Simulation summary

monoclinic O3 Sb1 Sr1 [C2/m]; GGA-PBEsol; formation energy -2.15 eV atom⁻¹
tetragonal copper(II) sulfate (CuSO4) [P-42c], (101) surface, 3.9 Å thick film; GGA-PBEsol; average nearest-neighbor distance ⟨d_NN⟩ 1.562 Å; slab thickness between the outermost nuclei 2.096 Å; minimum interatomic distance 1.481 Å
Mo2C [Pnnm], (010) surface, 10.4 Å film; HSE (remark: doubtful: it includes the strain energy of another functional's geometry); surface energy 3.24 J m⁻²
tetragonal cobalt monoboride (CoB) [I41/amd], (110) surface, 4.1 Å thick film; GGA-PBEsol; work function φ 5.35 eV
triclinic Ca4 Cu1 [P-1], substitutional Ag on the Cu site, 1 in every 6 substituted; HSE; electronic DOS in a window of about ±0.4 eV centered on the Fermi energy 0.746 states/eV per atom
hexagonal In2 Pt3 [P63/mmc], substitutional Y on the Pt site, 1 in every 24 substituted; HISS; electronic DOS in a window of about ±0.4 eV centered on the Fermi energy 0.205 states/eV per atom
tetragonal V5 W11 [P4/mmm], neutral W monovacancy (site 1 of 4), 32-site supercell, μ_W at the W-rich limit; r2SCAN+rVV10; energy of formation 4.54 eV
rhombohedral lanthana (La2O3) [R-3c], (0001) surface, 7.7 Å thick film; r2SCAN+D4; electron affinity 0.62 eV; vs observed: La2O3 (P-3m1): electron affinity = 1.9 eV
MgSc3Ir2 [P4/mmm], (110) surface, 8.8 Å film; HSEsol+SOC (remark: doubtful); electronic DOS in a window of about ±0.2 eV centered on the Fermi energy 0.672 states/eV per atom
BaLaNiBiO6 [Cm], Ge substituting for Bi, 1 in 4; r2SCAN+rVV10 (remark: doubtful: the cells may be in different spin or electronic states, so their differences needn't come from the stated change); substitutional energy -3.42 eV
GeS [P3m1], sheet, 3 layers; r2SCAN+rVV10 (remark: doubtful); IP 6.38 eV; vs observed: GeS (orthorhombic (GeS-type, Pnma)): ionisation energy = 5.7 eV (photoemission)
hexagonal delafossite YCuO2(11-20) surface, 8.8 Å thick film; vdW-DF3-opt1 (remark: doubtful: it includes the strain energy of another functional's geometry); surface energy 1.20 J m⁻²
tetragonal Ca1 Ge1 N4 Si1 Zn1 [I-4]; GGA-PBEsol; atomic volume 11.8 Å^3/atom
Ca2CuO3 [Immm]; HSE; electronic DOS in a window of about ±0.2 eV centered on the Fermi energy 0.087 states/eV per atom
vanadium aluminum carbide MAX phase, substitutional Mg on the vanadium site, 1 in every 16 substituted; GGA-PBEsol; electronic DOS in a window of about ±0.4 eV centered on the Fermi energy 0.522 states/eV per atom
orthorhombic LuFeO3(100) surface, 11.0 Å thick film; HSE12s; maximum site-projected spin moment 4.275 μB